Benchmark for SmScSi (I4/mmm)

### Lattice constant a
| source | value | notes |
|---|---|---|
| measured | 4.255 Å | diffraction |
| DFT (PBEsol) | 4.241 Å | calculated |

### Lattice constant c
| source | value | notes |
|---|---|---|
| measured | 15.56 Å | diffraction |
| DFT (PBEsol) | 15.68 Å | calculated |

### Volume
| source | value | notes |
|---|---|---|
| measured | 23.48 Å³/atom | diffraction |
| PET-OMat-S (machine-learned potential) | 23.81 Å³/atom | calculated |
| DFT (PBEsol) | 23.49 Å³/atom | calculated |
| r2SCAN meta-GGA | 23.78 Å³/atom | calculated |
| SevenNet-l3i5 (machine-learned potential) | 23.8 Å³/atom | calculated |
| MACE-MPA-0 (machine-learned potential) | 23.7 Å³/atom | calculated |